Formula & Symmetry & Case & Theory & Remark & Work function [eV] & experimental value \\
\hline
intermetallic WMo & Cmmm & (100) face, d_slab = 7.9 Å & DFT (PBEsol) & - & 4.1 & - \\
intermetallic RuRh & C2/m & (001) face, d_slab = 16.5 Å & r2SCAN meta-GGA & - & 5.0 & - \\
TiMoNH & R3m & (11-20) face, d_slab = 5.9 Å & DFT-LDA & - & 3.8 & - \\
Ti2AlN MAX phase & - & (11-20) face, d_slab = 6.0 Å & DFT-LDA & - & 3.4 & - \\
rock-salt indium nitride & - & (110) face, d_slab = 6.6 Å & DFT (PBE) & - & 4.6 & - \\
CaF2-type nickel disilicide & - & (111) face, d_slab = 12.5 Å & DFT (PBEsol) & - & 4.6 & NiSi2 (Fm-3m): work function = 5.03 eV \\
HfTa2C3 (hafnium tantalum carbide) & Cmcm & (001) face, d_slab = 9.0 Å & rev-vdW-DF2 & - & 3.7 & - \\
intermetallic PdAuSn8 & C222 & (010) face, d_slab = 11.6 Å & DFT (PBEsol) & - & 4.1 & - \\
palladium & - & (001) face, d_slab = 7.8 Å & revPBE & - & 4.9 & Pd (fcc, Fm-3m): work function = 4.97 eV (photoelectric) \\
intermetallic Ru2FeSn & Fm-3m & (110) face, d_slab = 8.7 Å & r2SCAN meta-GGA & doubtful & 4.5 & - \\
intermetallic CdIn3 & P63/mmc & (0001) face, d_slab = 10.8 Å & DFT (PBE) & - & 3.8 & - \\
marcasite iron ditelluride & - & (001) face, d_slab = 9.6 Å & RPBE & doubtful & 4.6 & - \\
CoNiSi2 (cobalt nickel silicide) & P21 & (001) face, d_slab = 13.4 Å & r2SCAN meta-GGA & - & 4.8 & - \\
intermetallic Nb2W3 & Fmmm & (010) face, d_slab = 6.8 Å & r2SCAN meta-GGA & - & 4.8 & - \\
intermetallic NbPt2 & Immm & (010) face, d_slab = 6.0 Å & DFT (PBEsol) & - & 4.3 & - \\
GdScSi2 (gadolinium scandium silicide) & Amm2 & (010) face, d_slab = 8.3 Å & r2SCAN meta-GGA & - & 3.5 & - \\
fluorite-type AuGa2 & - & (111) face, d_slab = 10.5 Å & r2SCAN meta-GGA & - & 4.4 & - \\
HfTiSi2 & Pmn21 & (100) surface, 5.5 Å film & RPBE & - & 3.6 & - \\
Pd2InAs (palladium indium arsenide) & Pmn21 & (100) face, d_slab = 3.5 Å & DFT (PBEsol) & - & 4.3 & - \\
ZrSnSe4 (zirconium tin selenide) & - & indium atom occupying a tin lattice site in a sheet, substituted fraction x = 1/6 & DFT (PBE) & - & 6.0 & - \\
WMoN2 (tungsten molybdenum nitride) & Imm2 & (100) face, d_slab = 5.7 Å & DFT (PBEsol) & - & 4.3 & - \\
intermetallic Li2PtGa & F-43m & (110) face, d_slab = 4.2 Å & DFT (PBE) & - & 3.4 & - \\
1T-platinum ditelluride & - & (11-20) face, d_slab = 8.1 Å & DFT-LDA & - & 5.1 & PtTe2 (1T, P-3m1): work function = 4.65 eV (single crystal, (001) face, ultraviolet photoelectron spectroscopy) \\
mackinawite (FeS) & P4/nmm & sheet, 5 layers & r²SCAN+rVV10 & doubtful & 5.0 & - \\